PtAg3 in C2/m | DFT (r2SCAN) | energy of formation 0.0 eV/atom
Li3NbV2Co3Al3 in Imm2 | PET-OMat-S+D3(BJ) (machine-learned potential) | transverse speed of sound in a polycrystal 4.186 km/s | elastic Debye temperature 604.6 K
manganese aluminum fluoride (MnAlF₅) in Immm, (100) biaxial strain, ε = +0.8% | r2SCAN+rVV10 | volume 12 Å³/atom; vs experiment: unstrained MnAlF5 (Cmcm): volume = 12.03 Å³/atom (diffraction)
GaPV₂O₈ in C2/m | PBEsol+SOC | density of states within about 0.4 eV of the Fermi level 0.398 states/eV per atom | largest spin moment on one atom 0.897 μB | largest orbital moment on one atom, in size 0.018 μB
intermetallic CaMgPd₆ in P4/mmm | PET-MAD-S 1.6 (machine-learned potential) | shear modulus (Hill average) 30.13 GPa | Young's modulus (Hill average) 82.81 GPa | elastic constant C11 130.7 GPa | elastic constant C12 96.98 GPa | elastic constant C13 101.7 GPa | elastic constant C33 125.6 GPa
barium aluminum telluride (BaAl₂Te₄) in Cccm | r2SCAN+SOC (remark: doubtful: it includes the strain energy of another functional's geometry) | energy of formation -1.1 eV/atom
copper manganese selenide (Cu₄MnSe₄) in I4̄2m, under an applied pressure of 8 GPa | DFT (r2SCAN) | lattice constant a 5.377 Å | lattice constant c 10.99 Å | density 6.532 g/cm³ | mean distance to the nearest neighbour 2.352 Å | shortest distance from Mn to its first shell of neighbours 2.433 Å | longest distance from Mn to its first shell of neighbours 2.689 Å
ordered HfGa₀.₅Al₀.₅ in Fm3̄m | DFT-PBEsol (remark: without LO-TO splitting) | top optical phonon 242 cm-1
intermetallic MgPt₂In in P4/mmm | DFT-PBEsol (remark: without LO-TO splitting) | top optical phonon 321 cm-1
monoclinic Lu₂O₃ | DFT-PBEsol | density 10.42 g/cm³ | mean distance to the nearest neighbour 2.174 Å | lattice constant a 13.67 Å | lattice constant b 3.376 Å | lattice constant c 8.379 Å | β of the conventional cell 100.4 °; vs experiment: Lu2O3 (Ia-3): density = 9.42 g/cm³ (theoretical density)
intermetallic Y₃LuCo₄ in Cm | DFT (r2SCAN) | lattice constant a 8.187 Å | lattice constant b 7.683 Å | lattice constant c 5.406 Å | density 7.146 g/cm³ | mean distance to the nearest neighbour 2.517 Å | β of the conventional cell 112.2 °
Au2SiSb in R3m | DFT-PBEsol | bulk modulus 103 GPa